Simulation summary

Compound, Symmetry, System, Method, Remark, Result, measured
lanthanum aluminum tantalum oxide (LaAlTa2O8), C2, -, r²SCAN, doubtful, hole mass (harmonic mean over directions) 2.692 m_e, -
lanthanum lutetium scandium oxide (LaLuSc2O6), P-3m1, -, LDA, -, formation energy -3.79 eV/atom, -
Na5LiS6, Amm2, -, LDA, doubtful: it includes the strain energy of another functional's geometry, formation energy -0.92 eV/atom, -
CaF2-type nickel disilicide, -, under 1.5 GPa pressure, GFN1-xTB (tight binding), without LO-TO splitting, highest zone-center phonon 201 cm-1, -
ordered Hf0.25Ti0.75Si, Pmmm, -, PBEsol, -, lattice constant a 3.677 Å; lattice constant b 4.241 Å; lattice constant c 7.617 Å; density 6.072 g/cm³; mean distance to the nearest neighbour 2.628 Å; shortest distance from Si to its first shell of neighbours 2.599 Å, -
MgZnO2, Cm, -, PET-MAD-S 1.6+D3(BJ) (machine-learned potential), -, volume 11.7 Å³/atom, -
B4 zinc oxide, -, -, HSE06, -, calculated band gap 2.51 eV, band gap = 3.2 eV (bulk)
rutile titanium dioxide, P4_2/mnm, -, PBEsol, -, volume 10.3 Å³/atom, volume = 10.41 Å³/atom (diffraction)
Tl2VCS, P-6m2, -, PBEsol, -, magnetic moment 0.16 μB/atom, -
cadmium, P6/mmm, -, r²SCAN, doubtful, mean Fermi velocity 13.84 10⁵ m/s, -
Heusler VFe2Al, -, "(110) biaxial strain, ε = -1%", PBE, -, volume 11.5 Å³/atom, -
vacancy-ordered double perovskite Cs2SnCl6, Fm-3m, -, PBE, -, lowest optical phonon at the zone centre (negative if imaginary) 37.10 cm⁻¹, -
vanadium ruthenium silicide (VRuSi), P-62m, -, PBE, -, density of states at the Fermi level 0.982 states/eV per atom; spin polarisation near the Fermi level 11.40 %; largest spin moment on one atom 0.703 μB, -
hexagonal zinc sulfide, -, -, MACE-MPA-0 (machine-learned potential), -, volume 20.3 Å³/atom, volume = 19.81 Å³/atom (diffraction)
ordered NiSi0.75Ge0.25, Pm, "(010) biaxial strain, ε = -0.75%", GFN1-xTB (tight binding), doubtful: it relaxed to a cell whose proportions differ from the given one's by over 8%, "energy relative to the unstrained cell 0.589 meV/atom; mean in-plane stress, positive in tension -0.939 GPa", -
NaAlSi2O6 jadeite, -, "(001)-plane biaxial strain: +1.5%, cell clamped out of plane", PBE, -, "hole mass (harmonic mean over directions) 2.614 m_e; energy relative to the unstrained cell 3.664 meV/atom; mean in-plane stress, positive in tension 3.986 GPa", -